We ran HSE06+D3(BJ) on monoclinic Al₂AsPSe₈ in C2, #5 and found that its computed lowest direct bandgap is 1.818 eV and its harmonic average of the effective mass of holes over crystal directions is 0.628 m_0.
When K4InI3Br2 in C2/m is calculated with DFT (r2SCAN), the highest Γ-point phonon frequency of the simulation cell is 127.3 cm^-1 and the mixing enthalpy with respect to I4/m K₄InBr₅ and I4/m K₄InI₅ is 8.477 meV/atom.
When orthorhombic TiCuZnAl in Pmmm, #47 (with the lattice vectors of TiAuZnAl) is calculated with MS2, the computed VBM–CBM gap is 0.00 eV.
We ran vdW-DF on fluorite calcium fluoride and found that its volume per atom is 14.5 Å^3/atom. As measured, CaF2 (Fm-3m) has a volume of 13.59 Å³/atom (diffraction).
When Ca2Cu2Ge2C in C2/m is calculated with DFT (LDA), the N(E) within ~0.2 eV of E_F is 0.460 states/eV per atom.
We ran rev-vdW-DF2 on PtO2 in P63mc (+1% biaxial strain in the (0001) plane) (remark: without LO-TO splitting) and found that its highest optical phonon frequency at Γ is 566 cm^-1. Experiment gives unstrained PtO2 (α, P-3m1) a highest zone-centre phonon of 560 cm⁻¹ (Eg, highest of Raman-active modes only, Raman scattering).
We ran DFT-PBEsol on LiInSSe in I212121 and found that its transverse elastic wave velocity in the polycrystal is 1.927 km/s and its Debye temperature from elastic constants is 222.7 K.
When hexagonal Ru₂Ir in P6̄m2, #187 is calculated with DFT (LDA) (remark: doubtful: it includes the strain energy of another functional's geometry), the enthalpy of formation is -0.01 eV atom⁻¹.
When hexagonal YScCO in P6₃mc, #186 is calculated with DFT (r2SCAN), the enthalpy of formation is -2.06 eV atom⁻¹.
When rhombohedral yttrium monochloride in R3̄m, #166 is calculated with OFR2, the volume per atom is 27.6 Å^3/atom.
We ran DFT (r2SCAN) on rhombohedral CsAg₂YCl₆ in R3̄, #148 (remark: doubtful) and found that its harmonic average of the effective mass of holes over crystal directions is 3.323 m_0.
When tetragonal CuMnAs in P4/nmm, #129 is calculated with PBEsol+SOC (remark: not the ground state), the magnetic moment is 0.93 μB/atom.